Simulation summary

## triclinic PbIn<sub>2</sub>HgI<sub>3</sub>Cl (P1, No. 1), Cm ordering, 37% unlike pairs
HSE06 hybrid DFT results
calculated energy gap: 1.63 eV

## trigonal elemental selenium, applied [0001]–[1-100] shear of +1.5%
r2SCAN+D3(BJ) results
remark: doubtful: it relaxed to a cell whose proportions differ from the given one's by over 8%
calculated energy gap: 1.05 eV
observed: unstrained Se (P3121): band gap 1.8 eV (298 K)

## monoclinic C<sub>8</sub>H<sub>6</sub>S<sub>2</sub> (P2<sub>1</sub>/c, No. 14), uniaxial strain ∥ [001]: -1.5%
SCC-DFTB+LJ (tight binding) results
calculated energy gap: 2.69 eV

## orthorhombic CrTlO<sub>2</sub>Cl<sub>2</sub> (Pmm2, No. 25), AFM, alternating (001) planes
PBE0 results
calculated energy gap: 3.35 eV

## monoclinic LaCO (C2/m, No. 12)
HSE06 hybrid DFT results
calculated energy gap: 4.38 eV

## TaPt4S7Se3 (P3m1)
vdW-DF results
calculated energy gap: 0.00 eV

## tetragonal intermetallic Ba<sub>2</sub>SnBi<sub>5</sub> (I4mm, No. 107)
HSE06 hybrid DFT results
calculated energy gap: 0.00 eV

## monoclinic magnesium zirconium molybdenum nitride (Mg<sub>2</sub>ZrMoN<sub>4</sub>) (P2/m, No. 10)
DFT (PBEsol) results
calculated energy gap: 0.00 eV

## tetragonal LiBSe<sub>2</sub> (I-42d, No. 122)
HSE06 hybrid DFT results
calculated energy gap: 2.84 eV

## trigonal In<sub>5</sub>BAs<sub>4</sub>Sb<sub>2</sub> (P3m1, No. 156)
HISS results
calculated energy gap: 0.00 eV

## Sb2SeTe2 (R3m)
HSE06 hybrid DFT results
calculated energy gap: 0.49 eV
observed: Sb2SeTe2 (R-3m): band gap 0.34 eV (296 K, optical transmission)

## InAl4As4Sb (I-4m2), +2.4% biaxial strain in the (001) plane, other dimensions held
HSE06 hybrid DFT results
calculated energy gap: 1.47 eV

## 1T-hafnium(IV) sulfide, uniaxial strain ∥ [0001]: -1%
rev-vdW-DF2 results
calculated energy gap: 0.86 eV
observed: unstrained HfS2 (P-3m1): band gap 1.96 eV

## monoclinic As<sub>3</sub>N<sub>5</sub> (C2/c, No. 15)
revPBE0 results
calculated energy gap: 4.20 eV

## monoclinic BaGeAs<sub>2</sub>O<sub>8</sub> (C2/m, No. 12), (001) plane strained biaxially by -1.6%
HSE06 hybrid DFT results
calculated energy gap: 5.12 eV

## hexagonal lanthanum(III) fluoride (P6<sub>3</sub>/mmc, No. 194)
HSE06 hybrid DFT results
calculated energy gap: 9.53 eV
observed: LaF3 (P-3c1): band gap 11.2 eV (at an unstated temperature)